Simulation summary

Task: estimate the DFT-PBEsol result for a copper-for-tin substitution in Sn1 Ti2 (space group #194) (substituted fraction x = 1/12) (remark: doubtful).
Answer: substitution energy E_sub 1.28 eV

Task: estimate the optB88-vdW result for As1 Ba1 Ge1 (space group #187) (remark: doubtful: it includes the strain energy of another functional's geometry).
Answer: ΔH_f -0.70 eV/atom

Task: estimate the hybrid DFT (HSE06) result for ilmenite CdSnO3.
Answer: calculated largest spacing between adjacent energy levels near the Fermi level 2.790 eV and calculated ε(lowest unoccupied) − ε(highest occupied) 2.790 eV
Experiment gives it a band gap of 3.07 eV (ilmenite).

Task: estimate the hybrid DFT (HSE06) result for a phosphorus-for-nitrogen substitution (site 2 of 3) in ordered In0.4Ga0.6N (space group #119) (substituted fraction x = 1/25) (remark: doubtful: it includes the strain energy of another functional's geometry).
Answer: substitution energy E_sub 1.15 eV

Q: What does hybrid DFT (HSE06) give for the neutral gallium self-interstitial in Bi2 Ga1 Y6 (space group #189) (relative to the pure elements, supercell of 27 atoms) (remark: doubtful: it includes the strain energy of another functional's geometry)?
A: The formation energy E_f is -0.33 eV.

Task: estimate the HISS result for the Lu2 O3(0001) surface (space group #167) (thickness t = 9.8 Å).
Answer: calculated bandgap 3.91 eV
In the lab, bulk Lu2 O3 (Ia-3) shows a band gap of 5.5 eV (optical edge).

Q: What does PET-OMat-S (machine-learned potential) give for Al1 Fe6 Ga3 Re6 (space group #42)?
A: The modulus of rigidity (Hill average) is 63.23 GPa, the Young's modulus E in the Hill approximation is 171.2 GPa, the highest zone-center phonon frequency of the computed cell is 381.3 1/cm, the Poisson's ratio (Voigt–Reuss–Hill average) is 0.354, the v_L (polycrystal) is 4.653 km s⁻¹ and the speed of sound (shear waves, polycrystal) is 2.212 km s⁻¹.

Q: What does r2SCAN+rVV10 give for Mn substituting for V in VN (space group I41md) (1 in 18)?
A: The substitution energy E_sub is 2.51 eV.

Q: What does WC give for the Al1 Pd2 Sb1 Zr2(110) surface (space group #122) (thickness t = 4.4 Å)?
A: The work function is 3.95 eV.

Q: What does hybrid DFT (HSE06) give for a neutral selenium vacancy (next to 2 Mo and 1 W) in Mo3 Se4 Te4 W1 (space group #25) (periodic cell with 24 atoms)?
A: The calculated largest spacing between adjacent energy levels near the Fermi level is 0.654 eV and the calculated ε(lowest unoccupied) − ε(highest occupied) is 0.654 eV.

Task: estimate the DFT-PBEsol result for a neutral tantalum vacancy (next to 5 Ta and 3 W) in Mo1 Ta3 W2 (space group #6) (relative to the pure elements, supercell of 36 atoms).
Answer: formation energy E_f 3.77 eV

Q: What does DFT-PBEsol give for the In3 Ti1 Zr4(100) surface (space group #139) (thickness t = 8.7 Å)?
A: The mean density of states in a window of roughly ±0.2 eV centred on E_F is 1.100 states/eV per atom.